First-principles data

Within SevenNet-l3i5 (machine-learned potential), GaLiCs2Br6 (P4/mmm, no. 123) is found to have a K0 of 14 GPa. SiGe (Cm) was studied in GFN1-xTB (tight binding), where its mean atomic volume equals 23.1 Å³ per atom. Within PBEsol, AcH2 (Fm-3m, no. 225) (-0.75% uniaxial strain along [111]) (remark: without LO-TO splitting) is found to have a highest-frequency Γ mode without LO–TO splitting of 955 cm^-1. In the lab, unstrained GaN (P63mc) shows a volume of 11.52 Å³/atom (diffraction). Within LDA, wurtzite GaN (P63mc, no. 186) (+2.4% biaxial strain in the (10-10) plane) is found to have a mean atomic volume of 11.9 Å³ per atom. ScInZn4O7 (P63/mmc, no. 194) (+3% biaxial strain in the (0001) plane) was studied in mBJ, where its theoretical lowest direct bandgap equals 2.993 eV. MnSc2S4Cl2 (I4/mmm, no. 139) was studied in LAK, where its electronic density of states near the Fermi level (within about 0.2 eV) equals 0.585 states/eV per atom, its spin polarisation of the electronic states near the Fermi level equals 98.84 % and its maximum spin magnetic moment on a single atom equals 3.714 μB. Within PET-OMat-S (machine-learned potential), Mg4VNbSc2Sb4 (C222, no. 21) is found to have a formation energy of -0.08 eV per atom. Within PBEsol, ordered Ga0.125Al0.875N (Pmm2, no. 25) (+0.5% uniaxial strain along [001]) is found to have a mean atomic volume of 10.6 Å³ per atom. Within PET-MAD-S 1.6 (machine-learned potential), Al8Cu3Ru (C222, no. 21) (-1% biaxial strain in the (010) plane) is found to have a mean atomic volume of 14.7 Å³ per atom. NiFe3O4 (Pmmm, no. 47) (+2% biaxial strain in the (001) plane) was studied in PBEsol (remark: doubtful), where its magnetic moment equals 1.55 μB per atom. Within PW91, ordered In0.5Ga0.5P0.5As0.5 (Pmm2, no. 25) is found to have a mean atomic volume of 25.0 Å³ per atom. Within r2SCAN, Ni2CaP2 (I4/mmm, no. 139) (+1.2% uniaxial strain along [001]) is found to have a theoretical energy gap of 0.00 eV.